DFT results

Within r2SCAN+D4, a V_I× center in Ba₂OI₂ (Ibam, no. 72) (30-atom cell) is found to have a total spin moment ms of the cell of 1 μB and a maximum spin magnetic moment on a single atom of 0.014 μB.

α-Ga₂O₃(0001) (6.7 Å film) was studied in SCAN, where its calculated band gap equals 3.59 eV. In the lab, bulk Ga2O3 (α, corundum, R-3c) shows a band gap of 5.1 eV.

ordered Sn₀.₅Ge₀.₅O₂ (Cmmm, no. 65) was studied in GGA-PBEsol, where its average volume per atom equals 10.8 Å³/atom.

Within PBE0@PBE, AgTaO3 (R-3c) is found to have a calculated lowest direct bandgap of 4.525 eV.

Within GGA-PBEsol, CoSn₂(101) (I4/mcm, no. 140) (6.1 Å film) is found to have an average nearest-neighbour interatomic distance of 2.572 Å, a geometric slab thickness excluding atomic radii of 4.708 Å and a minimum interatomic distance of 2.526 Å.

Y₄AlGaN₆ (R3, no. 146) was studied in GGA-PBEsol, where its calculated band gap equals 1.97 eV.

A free-standing 2D crystal of ordered GeS₀.₅Se₀.₅ (P2₁/m, no. 11) (2 layers) was studied in HSE06@PBE, where its conduction band minimum below the vacuum level equals 3.28 eV.

A slab model of the (110) surface of CdGeAs₂ (about 8 Å thick (on the ordered crystal's own axes), with Bi for the outermost As) was studied in GGA-PBEsol, where its conduction band minimum below the vacuum level equals 4.09 eV.

Within r²SCAN, a Li_Mg× center in LiMgAs (F4̄3m, no. 216) (48-atom cell) is found to have an average outward displacement of the defect's nearest neighbors of 0.022 Å and a maximum change in position of a host atom of 0.077 Å.

Se substituting for P in K4ZnP2 (R-3m) (1 in 8) was studied in GGA-PBE (remark: doubtful), where its total spin moment ms of the cell equals 0.016 μB and its maximum spin magnetic moment on a single atom equals 0.002 μB.

Within PBE+D3(BJ), a neutral Bi interstitial in Bi4S3Te3 (P-1) (30-atom cell, from the pure elements) (remark: doubtful) is found to have a formation enthalpy of 1.36 eV.

Within r2SCAN+rVV10, epsilon-Ag₃Sn(100) (Pmmn, no. 59) (9.8 Å film) (remark: doubtful: it includes the strain energy of another functional's geometry) is found to have a specific surface energy of 0.92 J/m².

An As_S center (site 5 of 6) in NbSnS₃Se (Cm, no. 8) (1 in 18) was studied in r2SCAN+D3(BJ), where its DOS near EF (about ±0.4 eV) equals 0.267 states/eV per atom.

Within LDA, a Bi_Si center (site 3 of 4) in SiO₂ (P1, no. 1) (25% Bi) is found to have a total spin moment ms of the cell of 1 μB and a maximum spin magnetic moment on a single atom of 0.178 μB.

TlInHfZrO6 (Cm) was studied in PW91, where its calculated band gap equals 2.72 eV.

ordered In₀.₇₅Ga₀.₂₅N (P4̄3m, no. 215) was studied in SevenNet-l3i5+D3(BJ) (machine-learned potential), where its average volume per atom equals 14.6 Å³/atom.

Within HSE06@PBE, rutile SnO₂(001) (P4₂/mnm, no. 136) (8.0 Å film) is found to have a calculated band gap of 2.18 eV. In experiments on bulk SnO2 (P42/mnm), the band gap is 3.6 eV (300 K, optical).

ZnTe(110) (6.6 Å film) was studied in PBE+D3(BJ), where its calculated band gap equals 1.70 eV. In experiments on bulk ZnTe (F-43m), the band gap is 2.26 eV.

Within WC, the (11-20) surface of WC-type NbN (P-6m2) (8.9 Å film) is found to have an electron work function of 4.15 eV. In the lab, NbN (phase not stated) shows a work function of 3.92 eV.

Within GGA-PBEsol, a V_Sb× center (site 4 of 6) in GaAl₅Sb₆ (Pm, no. 6) (24-atom cell) is found to have an average outward displacement of the defect's nearest neighbors of -0.221 Å and a maximum change in position of a host atom of 0.855 Å.

Within GGA-PBEsol, Sc6YGaN8 (P-1) (remark: doubtful: it relaxed to a cell whose proportions differ from the given one's by over 8%) is found to have an average volume per atom of 11.4 Å³/atom.

GaAlNP(112̄0) (R3m, no. 160) (5.1 Å film) was studied in LDA (remark: doubtful: it includes the strain energy of another functional's geometry), where its specific surface energy equals 0.98 J/m².

Within GGA-PBEsol, a slab model of the (101̄0) surface of CaGa₂ (about 8 Å thick, with Sn for the outermost Ga) is found to have a calculated band gap of 0.00 eV.

Within MEAM (force field), L10 CuNi(110) (P4/mmm, no. 123) (5.2 Å film) is found to have a specific surface energy of 1.58 J/m².